{"formula": "hexagonal Zr2IrGa3", "sg": "No. 194", "xc": "r2SCAN meta-GGA", "volume [Å³ per atom]": 16.7}
{"formula": "IrNb4Se10", "sg": "P-1", "xc": "r²SCAN+rVV10", "volume [Å³ per atom]": 22.6}
{"formula": "tetragonal Sc12PdIn3", "sg": "No. 123", "xc": "r2SCAN meta-GGA", "volume [Å³ per atom]": 22.5}
{"formula": "triclinic CsSbH2Cl8", "sg": "No. 2", "xc": "r²SCAN+rVV10", "volume [Å³ per atom]": 25.5}
{"formula": "orthorhombic Ag3VO4", "sg": "No. 31", "xc": "r2SCAN meta-GGA", "volume [Å³ per atom]": 15.0, "experiment": "Ag3VO4 (C2/c): volume = 14.55 Å³/atom (153 K, diffraction)"}
{"formula": "rhombohedral Cs3K3HgCl8", "sg": "No. 166", "xc": "r²SCAN+rVV10", "volume [Å³ per atom]": 36.2}
{"formula": "orthorhombic YAu2Zn4", "sg": "No. 65", "xc": "r2SCAN meta-GGA", "volume [Å³ per atom]": 17.8}
{"formula": "tetragonal CoTiNbO6", "sg": "No. 102", "xc": "r²SCAN+U", "volume [Å³ per atom]": 10.3}
{"formula": "orthorhombic Sc2Pd3Cu3", "sg": "No. 47", "xc": "r2SCAN meta-GGA", "volume [Å³ per atom]": 14.8}
{"formula": "hexagonal V3C2P", "sg": "No. 194", "xc": "r2SCAN meta-GGA", "volume [Å³ per atom]": 10.3}
{"formula": "orthorhombic V4WCr3", "sg": "No. 47", "xc": "r2SCAN meta-GGA", "volume [Å³ per atom]": 13.2}
{"formula": "triclinic Nb2V4W5", "sg": "No. 2", "xc": "r2SCAN meta-GGA", "volume [Å³ per atom]": 15.3}